Computed values

Within N12-SX, cubic strontium calcium gold arsenide (SrCaAuAs) [F-43m, cubic] is found to have a V/N of 26 Å3/atom.
Within GGA-PBEsol, trigonal GeSi5C5Sn [P3m1, trigonal] (at 10 GPa) is found to have a V/N of 12 Å3/atom.
Within LDA, orthorhombic indium monosulfide (InS) [Fmm2, orthorhombic] is found to have a V/N of 25 Å3/atom. As measured, InS (Pnnm) has a volume of 23.29 Å³/atom (diffraction).
Within rVV10, trigonal TiPtS3Se [P3m1, trigonal] (+1.6% biaxial strain in the (0001) plane) is found to have a V/N of 21 Å3/atom.
ScZr3Al2 [P-4m2] was studied in MS0, where its V/N equals 22 Å3/atom.
Within GGA-PBEsol, cubic Ca2PdAu intermetallic [Fm-3m, cubic] (-0.5% biaxial strain in the (110) plane) is found to have a V/N of 22 Å3/atom.
SrBi2O4 [C2/m] (+1% uniaxial strain along [001]) was studied in HSE06+D3(BJ), where its V/N equals 17 Å3/atom.
orthorhombic germanium dioxide (GeO2) [Ima2, orthorhombic] (+1% uniaxial strain along [100]) was studied in PET-OMat-S (machine-learned potential), where its V/N equals 20 Å3/atom. As measured, unstrained GeO2 (P42/mnm) has a volume of 9.26 Å³/atom (diffraction).
orthorhombic Ta6MoRh intermetallic [Cmmm, orthorhombic] was studied in r²SCAN+SOC, where its V/N equals 17 Å3/atom.
Within r²SCAN, rhombohedral InAl4P4As [R3m, rhombohedral] (-2% uniaxial strain along [1-100]) is found to have a V/N of 22 Å3/atom.
Within HSE12s, V2Ag [Fmmm] is found to have a V/N of 14 Å3/atom.
hexagonal palladium silver carbide (PdAgC2) [P6_3/mmc, hexagonal] was studied in HSE06, where its V/N equals 12 Å3/atom.
monoclinic calcium hafnium zirconium nitride (Ca3Hf2ZrN6) [C2/m, monoclinic] was studied in PET-MAD-S 1.6 (machine-learned potential), where its V/N equals 13 Å3/atom.
Within PET-OMat-S (machine-learned potential), triclinic strontium calcium antimonide (SrCaSb4) [P-1, triclinic] (-0.5% biaxial strain in the (001) plane) is found to have a V/N of 31 Å3/atom.
α-CF4 [C2/c] (at 4 GPa) was studied in BEEF-vdW (remark: doubtful: the pseudopotential, basis or grid may have caused an error), where its V/N equals 11 Å3/atom. In experiments on CF4 (C2/c) at ambient pressure, the volume is 13.28 Å³/atom (diffraction).
monoclinic BaAu2AgZn2 intermetallic [C2/m, monoclinic] was studied in PET-OMat-S (machine-learned potential), where its V/N equals 23 Å3/atom.